First-principles data

HoVO4 (I41/amd) / r2SCAN+rVV10 / volume 13.0 Å³/atom; vs lab value: volume 13.30 Å³/atom (diffraction)